First-principles data

Q: What does r2SCAN give for PbHf2KO6 (C2/c)?
A: The density is 6.667 g/cm³, the mean distance to the nearest neighbour is 2.091 Å, the lattice constant a is 12.24 Å, the lattice constant b is 9.761 Å, the lattice constant c is 6.033 Å and the β of the conventional cell is 104.9 °.

Q: What does r2SCAN give for anti-CdI2-type CTa2 (at 5 GPa)?
A: The change in volume is -1.750 %.

Task: estimate the rev-vdW-DF2 result for SnO (Cmce).
Answer: volume 18.0 Å³/atom
When SnO (P4/nmm) is measured, the volume is 17.46 Å³/atom (diffraction).

Task: estimate the BEEF-vdW result for InCa2 (P-62m).
Answer: formation energy -0.34 eV/atom

Q: What does rVV10 give for CH4 (I-43m) (at 1 GPa) (remark: doubtful: two programs disagree under rVV10)?
A: The lowest optical phonon at the zone centre (negative if imaginary) is 197.4 cm⁻¹.

Q: What does PBEsol give for CrLaCl2F4 (I4/mmm) (+2% biaxial strain in the (001) plane)?
A: The strain normal to the (001) plane is -0.360 %.

Task: estimate the rev-vdW-DF2 result for As2S3 (P-1) (+1% biaxial strain in the (001) plane).
Answer: volume 24.7 Å³/atom
In the lab, unstrained As2S3 (P-1) shows a volume of 24.42 Å³/atom (diffraction).

Task: estimate the r2SCAN result for HgMg4Te5 (R-3m) (at 2 GPa).
Answer: volume 25.9 Å³/atom

Q: What does PBE0 give for Ge2SnSSe2 (Imm2)?
A: The calculated smallest direct gap is 0.619 eV.

Task: estimate the B1WC result for Li6WO6 (R-3).
Answer: calculated smallest direct gap 4.972 eV

Q: What does PBEsol give for In2SbAs (P-4m2) (+0.5% uniaxial strain along [110])?
A: The energy relative to the unstrained cell is 0.060 meV/atom and the uniaxial stress, positive in tension is 0.158 GPa.

Q: What does PET-OMAD-S (machine-learned potential) give for NbTi3C2N2 (R-3m)?
A: The elastic constant C44 is 189.6 GPa, the Poisson's ratio (Hill average) is 0.235, the longitudinal speed of sound in a polycrystal is 8.884 km/s, the transverse speed of sound in a polycrystal is 5.229 km/s and the elastic Debye temperature is 804.1 K.

Q: What does WC give for NiPtBa2S6 (Fm-3m)?
A: The density of states within about 0.2 eV of the Fermi level is 1.154 states/eV per atom.

Task: estimate the AM05 result for Ga2InB3As6 (P3m1).
Answer: formation energy 0.09 eV/atom

Q: What does MGGAC give for Al5Co4Fe (P4/mmm)?
A: The net magnetic moment is 0.09 μB/atom.

Q: What does MACE-MPA-0 (machine-learned potential) give for WYN3 (C2/m) (remark: doubtful: it relaxed to a cell whose proportions differ from the given one's by over 8%; without LO-TO splitting)?
A: The highest zone-center phonon frequency is 887 cm-1.

Q: What does SevenNet-l3i5 (machine-learned potential) give for Zn3SrBa3F14 (P31m)?
A: The volume is 15.7 Å³/atom.

Task: estimate the r2SCAN+rVV10 result for CoLa2CaSrTe2O12 (R3).
Answer: mean electron effective mass 3.61 m_e

Task: estimate the r2SCAN+D3(BJ) result for C2HgN2 (I-42d) (at 6 GPa).
Answer: volume 15.8 Å³/atom
When C2HgN2 (I-42d) at ambient pressure is measured, the volume is 20.90 Å³/atom (diffraction).

Task: estimate the CAM-B3LYP result for Ag2LiSbCl6 (R3).
Answer: calculated smallest direct gap 6.908 eV

Q: What does HSE06 give for SiO2 (I-42d) (at 6 GPa)?
A: The calculated band gap is 8.36 eV.
In the lab, SiO2 (amorphous) at ambient pressure shows a band gap of 8.9 eV (approximate).

Q: What does r2SCAN give for Sn2Mn2Lu (I4/mmm) (-3% biaxial strain in the (100) plane) (remark: not the ground state)?
A: The density of states within about 0.2 eV of the Fermi level is 0.664 states/eV per atom and the largest spin moment on one atom is 3.558 μB.

Task: estimate the r2SCAN result for L12 GaPt3 (+6.75% shear strain between [110] and [001]).
Answer: density of states within about 0.2 eV of the Fermi level 0.618 states/eV per atom, mean Fermi velocity 3.744 10⁵ m/s, energy relative to the unstrained cell 21.90 meV/atom and shear stress 6.891 GPa

Task: estimate the r2SCAN+rVV10 result for Hf3ZrSSe7 (Cm).
Answer: mean electron effective mass 0.52 m_e